First-principles data

When a 2D slab of WO2Cl2 (space group Cc) (number of layers: 2) is calculated with HSE06, the electron affinity is 5.7 eV.

We ran PBEsol on the (100) facet of Rh7Cr3 (space group C2/m) (13.2 Å thick layer) (remark: not the ground state) and found that its net spin moment is 0.5 μ_B/atom.

We ran SevenNet-l3i5 (machine-learned potential) on the (100) facet of Pd7V (space group I4/mmm) (7.7 Å thick layer) and found that its surface energy σ is 1.3 J/m².

We ran PET-OMat-S (machine-learned potential) on CrV3Se8 (space group R-3m) (remark: doubtful: it includes the strain energy of another functional's geometry) and found that its heat of formation is -0.6 eV per atom.

We ran HISS on the (001) surface of PbSnSe2 (space group Cmmm) (15.1 Å film) and found that its computed direct band gap is 0.778 eV.

When HfSe3 (space group P21/m) is calculated with HSE06+D3(BJ), the computed largest eigenvalue gap in the neighborhood of the Fermi level is 0.695 eV and the computed gap between the highest occupied and lowest unoccupied levels is 0.695 eV. Experiment gives HfSe3 (P21/m) a band gap of 1.02 eV.

We ran SOGGA on the (110) facet of TiZr2Mg (space group P4/mmm) (6.4 Å thick layer) (remark: doubtful: it includes the strain energy of another functional's geometry) and found that its surface energy σ is 1.7 J/m².

We ran r²SCAN on a Ti-for-Ta substitution (Ti_Ta) in GaCuTa4 (space group P4/mcc) (1 out of 16) and found that its a is 6.261 Å, its unit-cell parameter c is 4.994 Å, its average nearest-neighbor distance at the 5-coordinate dopant site is 2.673 Å and its relative change in volume per atom is -0.227 %.

We ran HSE06 on the (10-10) facet of Al4Fe3Mn2 (space group P-3m1) (7.1 Å thick layer) and found that its net spin moment is 1.6 μ_B/atom.

When the (001) surface of K2VBr6 (space group C2/m) (5.9 Å film) is calculated with PBEsol, the surface energy σ is 0.1 J/m².

We ran r²SCAN on the (001) surface of rutile TiO2 (space group P42/mnm) (5.9 Å film) and found that its computed electronic band gap is 3.1 eV. In the lab, bulk TiO2 (rutile, P42/mnm) shows a band gap of 3.0 eV.

We ran HSE06 on the (10-10) facet of Zn2CdS2Se (space group P63mc) (10.3 Å thick layer) and found that its surface energy σ is 0.3 J/m².

We ran PBEsol on an Au-for-Pt substitution (Au_Pt) in Ni3Pt2 (space group R-3m) (25% Au substitution) and found that its a is 2.666 Å, its unit-cell parameter c is 31.13 Å, its average nearest-neighbor distance at the 12-coordinate dopant site is 2.677 Å and its relative change in volume per atom is 1.524 %.

When a neutral Pb-on-Se antisite (next to 3 Ba, 2 Pb and 1 Sr) in Ba2SrPbSe4 (space group P2/m) (32-atom cell) is calculated with HSE06, the average outward displacement of the defect's nearest neighbors is 0.125 Å and the maximum change in position of a host atom is 0.236 Å.

We ran HISS+SOC on the (100) facet of PtRuHfSi2 (space group I-4m2) (3.9 Å thick layer) (remark: doubtful: it includes the strain energy of another functional's geometry) and found that its surface energy σ is 2.1 J/m².

We ran LDA on Sc substituting for Hf in HfNbWC3 (space group P3m1) (1 in 4) and found that its D(E) averaged from about 0.4 eV below to about 0.4 eV above E_F is 0.280 states/eV per atom.

When the (10-10) surface of Mg3Y2Au4 (space group P-3m1) (16.4 Å film) is calculated with MS0 (remark: doubtful: the cells may differ in a second way, such as a distortion that only some of them made, so their differences needn't come from the stated change), the D(E) averaged from about 0.2 eV below to about 0.2 eV above E_F is 0.516 states/eV per atom.

When In8Mg (space group I4/mmm) is calculated with PBEsol, the frequency of the lowest Γ-point optical mode (negative values denote imaginary frequencies) is 32.37 cm-1.

When a neutral vacant P site (Va_P) (site 3 of 3) in Y8P4Se3 (space group C2/m) (30-site supercell) is calculated with r²SCAN, the D(E) averaged from about 0.4 eV below to about 0.4 eV above E_F is 0.402 states/eV per atom.

We ran HSE06 on the (11-20) facet of Sn2Ni3Zr2 (space group R3m) (6.5 Å thick layer) and found that its computed electronic band gap is 0.0 eV.

When a neutral Mg-on-Ti antisite in MgTi2Pt2 (space group P4/mbm) (30-atom cell) is calculated with r²SCAN, the D(E) averaged from about 0.4 eV below to about 0.4 eV above E_F is 0.651 states/eV per atom.

When a neutral vacant S site (Va_S) in FeKSSe (space group P2) (32-site supercell) is calculated with PBEsol (remark: doubtful: it relaxed to a cell whose proportions differ from the given one's by over 8%), the net spin magnetization integrated over the cell is 0.000 Bohr magnetons and the maximum local spin moment is 2.618 Bohr magnetons.

When Ba2CaB2Se6 (space group C2/m) is calculated with HSE06, the mean nearest-neighbour distance of Se is 1.943 Å.

When Al3Co2 (space group R-3m) is calculated with PBEsol, the frequency of the lowest Γ-point optical mode (negative values denote imaginary frequencies) is 80.96 cm-1.